Crystal  Symmetry  Case  Functional  Result  measured
Cs₂AgTaSe₄ (0 0 1) surface  Fddd  -  DFT-r2SCAN  ionization potential 4.60 eV  -
LaCuZn₃  Cmcm  -  r2SCAN+rVV10  elongation ratio of the Wulff shape 1; flatness of the Wulff construction 1.02; Wulff area fraction of the main facet family 26 %; area-weighted mean surface energy from the Wulff construction 1.277 J/m2; formation energy of a 5 nm nanoparticle -0.108 eV per atom; equilibrium morphology sphericity 0.96  -
LiCu₃TiSe₄  P4̄3m  -  DFT-HSE06  calculated lowest direct bandgap 2.68 eV; calculated electronic band gap Eg with SOC included 2.16 eV  band gap = 1.86 eV (powder, diffuse reflectance)
La₅Sn₂O₁₂  C2/m  -  DFT-r2SCAN  bulk elastic modulus 133 GPa  -
Sr4As2O  I4/mmm  -  DFT-HSE06  calculated lowest direct bandgap 1.91 eV; calculated electronic band gap Eg with SOC included 1.76 eV  -
SrTe₂  I4/mcm  -  r2SCANh  cell volume per atom 35.1 Å3/atom  -
GaTi₃N₂  P6₃/mmc  hydrogen interstitial  DFT-r2SCAN  E_bind (single H interstitial) -0.25 eV; V(host + one H atom) − V(host) 0.5 Å³; total magnetic moment of the cell with one extra H atom relative to the pristine cell 0.00 μB  -
Ta₂V₃Os (011̄5) surface  R3̄m  -  DFT-r2SCAN  γ_surf 3.34 J/m2  -